NaAuGe (Imm2): theory against experiment

### Volume
| source | value | notes |
|---|---|---|
| r2SCAN | 20.12 Å³/atom | calculated |
| PBE | 21.01 Å³/atom | calculated |
| experiment | 20.09 Å³/atom | diffraction |